First-principles data

DFT (r2SCAN) gives Ni2 Sn1 Tm1 (P6₃/mmc) (species: O2) an energy liberated on incorporation of O₂ of 11.16 eV per molecule and a first-step O₂ uptake by mass of 5.1 %.
DFT (r2SCAN) gives Mo1 N2 Zn1 (P6₃/mmc) a ΔHf of -0.42 eV atom⁻¹.
r²SCAN+U gives Ba3Fe2O8 (C2/m) a mass density of 5.33 g/cm³ and an energy relative to competing phases of 106 meV atom⁻¹.
DFT (r2SCAN) predicts that C1 Gd1 P1 Ru2 (Cmcm) has a calculated bandgap energy of 0.00 eV.
r²SCANh gives lithium niobite (P6₃/mmc) an average volume per atom of 9.4 Å^3/atom. Experiment gives it a volume of 9.66 Å³/atom (diffraction).
r²SCAN+rVV10 gives Al2 Eu1 Se4 (Cccm) a mass density of 4.78 g/cm³, an energy relative to competing phases of -54 meV atom⁻¹ and an E_coh of 4.39 eV atom⁻¹. When Al2 Eu1 Se4 (orthorhombic) is measured, the density is 4.75 g/cm³ (X-ray density).
r²SCAN+rVV10 gives Cu1 Rb1 Te3 Ti1 (P2₁/m) a ΔHf of -0.81 eV atom⁻¹.
hybrid DFT (HSE06) gives arsenic(III) oxide (R3m) a calculated bandgap energy of 4.40 eV. Experimentally, As2O3 (monoclinic, P21/c) has a band gap of 4.0 eV.
r²SCANh gives Cu1 Ga2 Li1 Se4 (I4̄) a net magnetization of 0.00 μ_B/atom.
DFT (r2SCAN) predicts that Au1 Na2 O1 (Pnnm) has an average volume per atom of 17.1 Å^3/atom.
DFT (r2SCAN) predicts that Co2 Ga2 Zn1 (C2/m) has a ΔHf of -0.07 eV atom⁻¹.
DFT (r2SCAN) predicts that B1 Lu1 Pt3 (P4mm) has a net magnetization of 0.00 μ_B/atom.
DFT (r2SCAN) predicts that C2 F1 Gd3 (P3̄m1) has a mass density of 8.25 g/cm³, an energy relative to competing phases of 32 meV atom⁻¹, an E_coh of 5.95 eV atom⁻¹ and a DOS at the Fermi level of 0.05 per eV per atom.
DFT (r2SCAN) predicts that Cu2 O4 Sc1 (P4₂/mmc) has a mass density of 5.17 g/cm³, an energy relative to competing phases of 218 meV atom⁻¹, an E_coh of 4.91 eV atom⁻¹ and a DOS at the Fermi level of 0.18 per eV per atom.
DFT (r2SCAN) predicts that Cu3 Pd1 Sr2 (P6/mmm) has a bulk modulus B0 of 56 GPa.
DFT (r2SCAN) gives B1 Eu1 Ni4 (P6/mmm) a bulk modulus B0 of 151 GPa.